DFT results

With r2SCAN+rVV10, we obtain for the (110) facet of KBaHgSb (space group No. 216) (11.6 Å film) an electron affinity of 2.03 eV.
Calculations on Ni$_4$CuRhAl$_8$ (space group No. 65) with r2SCAN yield a volume per atom of 13.5 Å3/atom.
Calculations on Ga$_6$NP$_3$As$_2$ (space group No. 6) with PET-OMAD-S (machine-learned potential) yield a volume per atom of 19.2 Å3/atom.
With WC, we obtain for Ru substituting for Ni (site 1 of 2) in α-NiMoO4 (space group C2/m) (1 in 4) (remark: doubtful) a computed max. energy gap near E$_F$ of 0.240 eV. In experiments on undoped NiMoO4 (monoclinic alpha-NiMoO4, C2/m), the band gap is 2.35 eV (powder, UV-Vis absorption).